DFT results

1. ordered Sn0.25Si0.75 in R-3m, ε_biax = +3% in the (0001) plane, all other strains zero: HSE06 calculated minimum vertical band gap 0.573 eV
2. InAlLa2O6 in R-3: PBEsol cell volume per atom 12.3 A^3/atom
3. CdN6 in C2, -2.4% uniaxial strain along [100]: r2SCAN (remark: without LO-TO splitting) highest optical phonon frequency at Γ 2189 cm⁻¹
4. ZnGaAlO4 in R3m: PET-MAD-S 1.6 (machine-learned potential) cell volume per atom 10.3 A^3/atom
5. cubic perovskite strontium metagermanate, at a pressure of 10 GPa: r2SCAN cell volume per atom 10.5 A^3/atom [measured: SrGeO3 (C2/c) at ambient pressure: volume 15.91 Å³/atom (293 K, diffraction)]
6. K2RbI3 in P-3m1: r2SCAN directional harmonic mean hole mass ⟨1/mh*⟩⁻¹ 1.149 m0
7. Cu2InSnSb2 in R3m: rev-vdW-DF2 density of electronic states g(E) within roughly 0.2 eV on either side of the Fermi level 0.426 states/eV per atom
8. SrHfAs2O8 in P-3m1: HSE06+BSE binding energy of the first direct exciton 0.931 eV, lowest dipole-allowed exciton energy 4.909 eV, index of refraction at 589 nm (excitons included) 1.872
9. ZrLiNO in Pmmn: PBEsol+U calculated bandgap energy 1.69 eV
10. Al4InP4As in R3m, +2% strain applied along the [1-100] axis: HSE06 calculated minimum vertical band gap 2.640 eV
11. MoKCs2BrF5 in I4mm, ε_biax = +3% in the (001) plane: r2SCAN largest atomic spin magnetic moment 1.953 Bohr magnetons, strain energy 6.171 meV/atom, avg. in-plane stress (+ = tension) 1.300 GPa
12. AlTaC2 in P4/mmm: PBEsol formation energy from the elements -0.15 eV per atom